First-principles data

Experimentally, Fe3Al (Fm-3m) has an ordered moment of 2.18 μB (for Fe).
Q: What does WC give for D03 Fe<sub>3</sub>Al?
A: The density of states within about 0.2 eV of the Fermi level is 0.842 states/eV per atom, the mean Fermi velocity is 2.613 10⁵ m/s, the spin polarisation near the Fermi level is -47.95 % and the largest spin moment on one atom is 2.328 μB.

Task: estimate the optB88-vdW result for CaMn<sub>2</sub>C<sub>2</sub> (Fddd) (NSP calculation).
Answer: density of states within about 0.2 eV of the Fermi level 1.106 states/eV per atom

Task: estimate the GGA-PBEsol result for MnBSi (P21/m).
Answer: density of states within about 0.2 eV of the Fermi level 0.178 states/eV per atom

Q: What does TM give for ScIn<sub>4</sub> (P2<sub>1</sub>/m)?
A: The density of states within about 0.2 eV of the Fermi level is 0.461 states/eV per atom.

Q: What does vdW-DF-cx give for CuS (R3m)?
A: The density of states within about 0.2 eV of the Fermi level is 0.776 states/eV per atom.

Q: What does WC give for Ni<sub>5</sub>GeSi (P4/mmm)?
A: The density of states within about 0.2 eV of the Fermi level is 0.256 states/eV per atom.

Q: What does r²SCAN+D3(BJ) give for TaNbWS<sub>6</sub> (Cm) (remark: doubtful)?
A: The density of states within about 0.2 eV of the Fermi level is 0.295 states/eV per atom.

Q: What does MS-PBEl give for V<sub>3</sub>Mn<sub>4</sub>Ge (R-3m) (remark: doubtful)?
A: The density of states within about 0.2 eV of the Fermi level is 0.336 states/eV per atom, the spin polarisation near the Fermi level is 43.12 % and the largest spin moment on one atom is 2.953 μB.

Task: estimate the PBEsol+SOC result for HfPd<sub>4</sub>In<sub>3</sub> (R-3m).
Answer: density of states within about 0.2 eV of the Fermi level 0.485 states/eV per atom

Task: estimate the TM result for Zr<sub>2</sub>Si (P4/nmm).
Answer: density of states within about 0.2 eV of the Fermi level 0.633 states/eV per atom

In experiments on MnSi (P213), the ordered moment is 0.4 μB (B20, for Mn, approximate, low-temperature helical phase).
Task: estimate the LDA result for B20 MnSi.
Answer: density of states within about 0.2 eV of the Fermi level 0.900 states/eV per atom, spin polarisation near the Fermi level -12.83 % and largest spin moment on one atom 0.732 μB

Q: What does GGA-PBEsol give for Ir<sub>3</sub>Pt<sub>2</sub>Ni (C2/m)?
A: The density of states within about 0.2 eV of the Fermi level is 1.343 states/eV per atom, the shear modulus (Hill average) is 152.5 GPa, the Young's modulus (Hill average) is 395.6 GPa, the Poisson's ratio (Hill average) is 0.297, the longitudinal speed of sound in a polycrystal is 5.077 km/s and the transverse speed of sound in a polycrystal is 2.727 km/s.

Q: What does WC give for Sc2Ru3Co (R-3m) (+2% uniaxial strain along [0001], other dimensions held)?
A: The density of states within about 0.2 eV of the Fermi level is 0.934 states/eV per atom, the spin polarisation near the Fermi level is -24.60 % and the largest spin moment on one atom is 0.574 μB.

Q: What does LAK give for In3GaN3Sb (P3m1)?
A: The density of states within about 0.2 eV of the Fermi level is 0.172 states/eV per atom.

Task: estimate the r²SCAN+D3(BJ) result for Ta<sub>2</sub>WS<sub>2</sub>Se<sub>4</sub> (P3m1).
Answer: density of states within about 0.2 eV of the Fermi level 0.510 states/eV per atom

Task: estimate the r²SCAN result for GdPdGa (P-62m).
Answer: density of states within about 0.2 eV of the Fermi level 0.638 states/eV per atom, spin polarisation near the Fermi level -0.07 % and largest spin moment on one atom 7.156 μB

Q: What does HSE12s give for ZrHf2N (P4/nmm)?
A: The density of states within about 0.2 eV of the Fermi level is 0.433 states/eV per atom.

Task: estimate the GGA-PBEsol result for Mo<sub>2</sub>W<sub>5</sub> (R-3m) (lattice fixed to that of Ta<sub>2</sub>W<sub>5</sub>).
Answer: density of states within about 0.2 eV of the Fermi level 0.519 states/eV per atom, shear modulus (Hill average) 129.4 GPa, Young's modulus (Hill average) 334.2 GPa, elastic constant C11 435.4 GPa, elastic constant C12 178.8 GPa and elastic constant C13 190.1 GPa

Task: estimate the GGA-PBEsol result for Sr2ErPt4Ga3 (P-4m2).
Answer: density of states within about 0.2 eV of the Fermi level 1.018 states/eV per atom, spin polarisation near the Fermi level -50.24 % and largest spin moment on one atom 2.556 μB

Q: What does optB88-vdW give for Ti<sub>5</sub>Ru<sub>3</sub> (P4/mmm) (biaxially strained by +0.8% in the (100) plane)?
A: The density of states within about 0.2 eV of the Fermi level is 0.721 states/eV per atom.

Q: What does GGA-PBEsol give for CoNiAl3 (Imm2) (+1% biaxial strain in the (100) plane, other dimensions held)?
A: The density of states within about 0.2 eV of the Fermi level is 0.614 states/eV per atom, the energy relative to the unstrained cell is 2.469 meV/atom and the mean in-plane stress, positive in tension is 3.107 GPa.

Q: What does WC give for Mg<sub>4</sub>CuGa (I422) (P = 2 GPa)?
A: The density of states within about 0.2 eV of the Fermi level is 0.359 states/eV per atom.

Task: estimate the vdW-DF3-opt2 result for Zr3ReAl3Si2 (P-62m) (+3% uniaxial strain along [0001], other dimensions held).
Answer: density of states within about 0.2 eV of the Fermi level 0.564 states/eV per atom

Q: What does r²SCAN+SOC give for Ti<sub>2</sub>Rh (I4/mmm)?
A: The density of states within about 0.2 eV of the Fermi level is 0.422 states/eV per atom and the mean Fermi velocity is 4.425 10⁵ m/s.